* LaCo$_{2}$GeP in I4mm: r2SCAN+rVV10 atomic volume 16.1 Å³/atom
* chalcopyrite copper aluminium diselenide in I$\bar{4}$2d, +2.25% uniaxial strain along [110]: LC-ωPBE lowest zone-center optical phonon frequency (negative if imaginary) 66.72 1/cm
* InAl$_{2}$N$_{3}$ in I$\bar{4}$m2, -0.5% biaxial strain in the (001) plane: MACE-MPA-0 (machine-learned potential) strain energy per atom 0.398 meV per atom, direction-averaged in-plane stress σ$_{ip}$ (positive for tension) -1.056 GPa
* Mg$_{2}$PtZn in P4/mmm: r2SCAN+SOC (remark: doubtful) average v$_{F}$ 10.44 10⁵ m/s
* CaNbP$_{2}$ in R$\bar{3}$m: PBEsol D(E) averaged from about 0.2 eV below to about 0.2 eV above E$_{F}$ 0.539 states/eV per atom, average v$_{F}$ 3.944 10⁵ m/s, modulus of rigidity (Hill average) 62.19 GPa, modulus of elasticity (Hill average) 155.3 GPa, elastic stiffness coefficient c$_{11}$ 183.7 GPa, elastic stiffness coefficient c$_{12}$ 45.88 GPa
* Sr3In2SnGe in Imm2: PBEsol atomic volume 31.4 Å³/atom
* LiCa$_{2}$PSe in P4/mmm: GW (G₀W₀@r2SCAN) computed band-gap energy 2.56 eV
* scheelite zirconium orthogermanate, +0.8% biaxial strain in the (100) plane: rigid-ion Morse (force field) atomic volume 10.6 Å³/atom [measured: unstrained ZrGeO4 (I41/a): volume 10.41 Å³/atom (diffraction)]
* Y$_{2}$ZnIn in P4/mmm: r2SCAN atomic volume 24.5 Å³/atom
* MgCuAl$_{4}$ in C2/m: MACE-MPA-0 (machine-learned potential) (remark: without LO-TO splitting) highest phonon wavenumber at q = 0 (without LO–TO splitting) 301 1/cm
* CaLaPdGa in F-43m: r2SCAN atomic volume 24.5 Å³/atom
* NaScCdCl$_{6}$ in P3: SevenNet-l3i5 (machine-learned potential) lowest zone-center optical phonon frequency (negative if imaginary) 37.18 1/cm
* NH4At in P-43m: r2SCAN+D4 static k value 7.4
* Na3AgCl3Br in Pm-3m: r2SCAN-L energy relative to the composition-weighted average of Na$_{4}$Cl$_{3}$Br and Ag$_{4}$Cl$_{3}$Br in their Pm$\bar{3}$m forms 6.803 meV per atom
* ScTeH in P$\bar{6}$m2: HSE06 (remark: doubtful) conduction-band effective mass 0.33 mₑ
* BaScPt$_{2}$Zn in I$\bar{4}$m2: HISS computed band-gap energy 0.00 eV
* SrMg$_{5}$ in P6/mmm: HSE06 elastic stiffness coefficient c$_{33}$ 66.52 GPa, elastic stiffness coefficient c$_{44}$ 23.95 GPa, Poisson's ratio ν$_{H}$ in the Hill approximation 0.249, longitudinal sound speed in the polycrystalline material 5.109 km/s, polycrystalline transverse sound velocity 2.953 km/s, elastic Debye temperature θ$_{D}$ 321.1 K
* La$_{2}$CoCuC in P4/mmm: SevenNet-0 (machine-learned potential) modulus of rigidity (Hill average) 26.13 GPa, modulus of elasticity (Hill average) 70.31 GPa, elastic stiffness coefficient c$_{11}$ 129.2 GPa, elastic stiffness coefficient c$_{12}$ 46.69 GPa, elastic stiffness coefficient c$_{13}$ 29.96 GPa, elastic stiffness coefficient c$_{33}$ 222.9 GPa
* Nb5Mo3C4 in Cm: HSE06 D(E) averaged from about 0.4 eV below to about 0.4 eV above E$_{F}$ 0.320 states/eV per atom, energy relative to the composition-weighted average of Mo$_{2}$C and Nb$_{2}$C in their P$\bar{3}$m1 forms -25.02 meV per atom
* NbMoNi4Si6 in Pm: HSE06 D(E) averaged from about 0.4 eV below to about 0.4 eV above E$_{F}$ 0.237 states/eV per atom
* MgBeSi$_{2}$As$_{4}$ in I$\bar{4}$: rMS-RPBEl directionally averaged hole effective mass (harmonic mean) 0.276 mₑ, energy relative to the composition-weighted average of MgSiAs$_{2}$ and BeSiAs$_{2}$ in their I$\bar{4}$2d forms 48.31 meV per atom
* CrAu5 in P4/mmm: LDA (remark: not the ground state) magnetic moment 0.62 μ_B/atom
* ZrSe in P4/nmm: r2SCAN atomic volume 20.9 Å³/atom
* SrZrSe$_{2}$ in P6$_{3}$/mmc: SevenNet-l3i5 (machine-learned potential) E$_{f}$ -1.43 eV/atom
* BeCu$_{2}$BrCl$_{3}$ in Cm: BEEF-vdW conduction-band effective mass 0.36 mₑ
* Fe$_{4}$Pt$_{5}$ in I4/mmm: EAM (force field) (remark: doubtful: the cell is unstable against strain in DFT) bulk modulus K 220 GPa
* ScAgIn$_{2}$ in Fm$\bar{3}$m: SevenNet-l3i5 (machine-learned potential) E$_{f}$ -0.21 eV/atom
* Ba$_{2}$Ca$_{2}$Ag$_{4}$AsP$_{3}$ in Cm: GW (G₀W₀@r2SCAN) computed band-gap energy 0.33 eV
* CaHfN2 in I-42d: PBEsol atomic volume 16.1 Å³/atom
* CuAl$_{2}$Se$_{4}$ in I$\bar{4}$2m: PBEsol (remark: without LO-TO splitting) highest phonon wavenumber at q = 0 (without LO–TO splitting) 396 1/cm
* AgAu$_{3}$TeSe in Cm: r2SCAN+rVV10 (remark: doubtful: the gap is so narrow that the bands may be crossed or inverted) computed band-gap energy 0.13 eV
* L12 Ni3Co in Pm-3m, +0.8% biaxial strain in the (001) plane: MEAM (force field) atomic volume 11.1 Å³/atom